Calculated properties

MACE-MPA-0 (machine-learned potential) run on ZnAg2GeTe4 in No. 121 finished: largest normal-mode wavenumber at the simulation cell's Brillouin-zone center = 187.5 1/cm
LDA run on Zn4S2SeTe in P-4m2 finished: computed bandgap energy = 1.15 eV
GW (G0W0 from r2SCAN) run on AuRb2Cs2IBr2 in No. 65 finished: computed bandgap energy = 5.67 eV
PBEsol run on NaRbH2I4 in No. 23 finished: CBM effective mass = 0.31 m_e
PBEsol run on AuIn2 in Fm-3m, -1.6% uniaxial strain along [111] finished: wavenumber of the lowest-lying optical phonon at the Brillouin zone centre (negative if imaginary) = 117.0 1/cm
r2SCAN+SOC run on Sn7Ge3PbSi in No. 156, pressurized to 4.5 GPa finished: density of states within about 0.4 eV of the Fermi energy = 0.058 states/eV per atom
PBEsol run on NaSbS2 in No. 6 finished: bulk modulus B = 29 GPa
r2SCAN run on purple plague (AuAl2) in Fm-3m finished: volume = 18.1 A^3/atom [expt.: volume = 18.00 Å³/atom (diffraction)]
HISS run on NiRu3Mo2 in No. 187, shear strain of +4.5% between the [11-20] and [1-100] directions finished: density of states within about 0.2 eV of the Fermi energy = 0.594 states/eV per atom, spin polarization near the Fermi level = -3.03 %, maximum local spin moment = 0.971 Bohr magnetons
HSE06 run on RhNb2Si2 in No. 127 finished: density of states within about 0.2 eV of the Fermi energy = 0.459 states/eV per atom
PBEsol run on HfCdN2 in No. 166, +0.8% (0001) biaxial strain (remark: without LO-TO splitting) finished: highest-frequency Γ mode without LO–TO splitting = 588 1/cm
BLYP run on Al2AuAgLa8 in No. 139 (remark: doubtful: it includes the strain energy of another functional's geometry) finished: heat of formation = -0.27 eV/atom
HSE06 run on AuHf5 in No. 123 (remark: without LO-TO splitting) finished: highest-frequency Γ mode without LO–TO splitting = 149 1/cm
HSE06+D3 run on CuAgN2C2O2 in C2/m (remark: doubtful: two programs disagree under rVV10) finished: lattice constant b = 4.045 Å
HSE06 run on L1₂-ordered AgPd3, -2.25% (001) biaxial strain finished: computed bandgap energy = 0.00 eV
SCAN+rVV10 run on PtTeI2 in No. 11 finished: CBM effective mass = 0.43 m_e
PET-MAD-S 1.6 (machine-learned potential) run on SnGe5 in No. 44, +1.5% (010) biaxial strain finished: volume = 25.4 A^3/atom
HISS run on Cu3N in No. 221, +0.8% (110) biaxial strain finished: computed minimum direct energy gap = 2.029 eV, strain energy per atom = 0.948 meV atom⁻¹, average in-plane stress (σ_xx + σ_yy)/2 (tensile > 0) = 1.364 GPa [expt.: Cu3N (Pm-3m): smallest direct gap = 2.15 eV (film, direct, activated reactive evaporation)]
r2SCAN run on Ti3Zn2Ga in Cmmm (remark: without LO-TO splitting) finished: highest-frequency Γ mode without LO–TO splitting = 278 1/cm
AM05 run on Ba2SbBr in No. 123 finished: volume = 40.6 A^3/atom
r2SCAN run on AlGa2Cu2 in No. 164 finished: D_calc = 6.609 g/cc, ⟨d_NN⟩ = 2.463 Å, a = 4.139 Å, unit-cell edge length c = 4.971 Å, mean bond length between the Cu site and its 11 nearest neighbours = 2.613 Å
rVV10 run on CuBrCl in No. 11 (remark: without LO-TO splitting) finished: highest-frequency Γ mode without LO–TO splitting = 265 1/cm
HSE06 run on Al3Ni2 in Immm (remark: doubtful: it relaxed to a cell whose proportions differ from the given one's by over 8%) finished: wavenumber of the lowest-lying optical phonon at the Brillouin zone centre (negative if imaginary) = 109.1 1/cm
HSE06 run on Hg2MgSTe2 in No. 156 finished: CBM effective mass = 0.07 m_e